Simulation summary

Compound; Space group; System; Method; Remark; Calculated band gap [eV]; experiment
tetragonal IrV; -; -; TPSS; -; 0.00; -
GePdPt3Si3; Pm; +2% uniaxial strain parallel to [100]; LAK; -; 0.00; -
Ca2O9SrTi3; Amm2; -1.5% uniaxial strain parallel to [100]; DFT (PBE); -; 2.18; -
wurtzite Si0.5Ge0.5; -; [0001] axis strained by -3.6%, remaining dimensions unchanged; DFT (PBEsol); doubtful: the gap is so narrow that the bands may be crossed or inverted; 0.02; Si0.5Ge0.5 (alloy, amorphous): optical gap = 1.45 eV (film, hydrogenated a-Si,Ge:H, about 50 at.% Ge, glow discharge, Tauc plot)
MnP-type TeZr; Pnma; -; DFT (PBE); -; 0.00; -
Mo2S2SeTe; P3m1; -; PBE0; -; 1.48; -
beta-Ge3N4; P63/m; +3% uniaxial strain along [0001]; PBEsol0; -; 3.98; -
GeO7SiY2; C2/m; -; HSE06@PBE; -; 6.31; -
laffittite (AgAsHgS3); -; ε_biax = +0.5% in the (001) plane; HSE06@PBE; -; 2.02; unstrained AgAsHgS3 (Cc): band gap = 1.9 eV (powder)
SnSi5C6; P3m1; +2% uniaxial strain along [0001], other dimensions held; GFN1-xTB (tight binding); -; 1.73; -
BiIn2P; P3m1; -; DFT-LDA; -; 0.00; -
cubic BaO3Ti; -; -; DFT (r2SCAN); -; 2.23; band gap = 3.41 eV (thermal gap from high-temperature equilibrium conductivity (above 600 C), conductivity minimum vs PO2)
8H-ZnS; P63mc; -; HSE06@PBE; -; 3.17; band gap = 3.83 eV (8H)
ordered Ga0.5Al0.5N; P3m1; +2.4% uniaxial strain parallel to [1-100]; HSE06@PBE; -; 3.72; -
ordered InSe0.25S0.75; P3m1; -; HSE06@PBE; -; 1.35; -
S2W; P63/mmc; P = 2 GPa; hybrid DFT (HSE06); -; 1.22; S2W (P63/mmc) at ambient pressure: band gap = 1.35 eV (indirect)